Calculated properties

1. Pb2BiTaO6 (P4/mmm): DFT-r2SCAN a 4.236 Å, c lattice constant 8.504 Å, theoretical density 9.798 g/cm^3, average nearest-neighbour interatomic distance 2.229 Å, shortest Bi nearest-neighbour distance 2.118 Å, longest Bi–X distance (X = first-shell neighbor) 2.326 Å
2. CaVO2 (C2/m): PBEsol+SOC magnetic moment 0.00 Bohr magnetons per atom
3. Cu2ZnSiTe4 (Aem2): PET-MAD-S 1.6 (machine-learned potential) total energy with respect to the I-42m-ordered phase 5.801 meV/atom
4. KNa2Pb2Cl8 (P-1): PET-MAD-S 1.6 (machine-learned potential) volume per atom 30.7 Å³/atom
5. MgCd3 (Pmmn): DFT-r2SCAN R(589 nm) 85.28 %, absorption index k at 589 nm 5.988, optical constant n at 193 nm 0.108, absorption index k at 193 nm 1.563
6. Li6PO5Br (F-43m), +1.5% equibiaxial strain in (001), other strain components zero: HSE06+BSE binding energy E_bind of the lowest momentum-direct exciton 0.853 eV, lowest bright exciton energy 6.053 eV, refractive index n at 589 nm with electron-hole interaction 1.770
7. UCoGa (P-62m), +2.4% biaxial strain in the (0001) plane: DFT-PBEsol magnetic moment 0.37 Bohr magnetons per atom; vs expt.: unstrained UCoGa (P-62m): saturation moment per atom 0.1867 μB (1.8 K, spontaneous magnetisation along c)
8. Mg3GaSn4 (Pmmm), ε_biax = -1% in the (001) plane: DFT-PBEsol volume per atom 22.6 Å³/atom
9. LaPt3B (P4mm): WC density of states within about 0.2 eV of the Fermi energy 0.135 states/eV per atom
10. Mg2PN3 (Cmc21), +1.2% biaxial strain in the (100) plane: DD-r²SCANH calculated minimum direct energy gap 6.797 eV
11. BaMgAg (P4/nmm): r²SCAN+rVV10 (remark: doubtful: it includes the strain energy of another functional's geometry) ΔHf -0.17 eV per atom
12. IrCo5Ni (I4mm): DFT-PBEsol calculated E_gap 0.00 eV
13. LaCrC2 (Amm2), at 2 gigapascals: DFT-PBEsol mean Fermi velocity ⟨vF⟩ 2.253 10⁵ m/s, spin polarisation in the vicinity of the Fermi level 2.52 %, maximum local spin moment 1.396 Bohr magnetons, magnetocrystalline anisotropy energy E_MCA (positive favors an easy axis) -0.028 meV/atom, MAE density (easy axis if positive) -0.325 MJ/m³, orbital part of the moment on the most strongly magnetic element -0.009 Bohr magnetons
14. Bi3Se4 (R-3m), at 1.5 gigapascals: rev-vdW-DF2 density of states within about 0.2 eV of the Fermi energy 0.420 states/eV per atom
15. BaMgNi5P2 (P4/mmm), uniaxially strained by +1% along [110], zero transverse strain: DFT-r2SCAN density of states within about 0.2 eV of the Fermi energy 0.631 states/eV per atom, energy relative to the unstrained structure 0.384 meV/atom, uniaxial tensile stress (negative in compression) 0.934 GPa
16. Hf5MoCo4 (P4/mmm), under +4.5% shear between [100] and [001]: PBEsol+SOC magnetic moment 0.18 Bohr magnetons per atom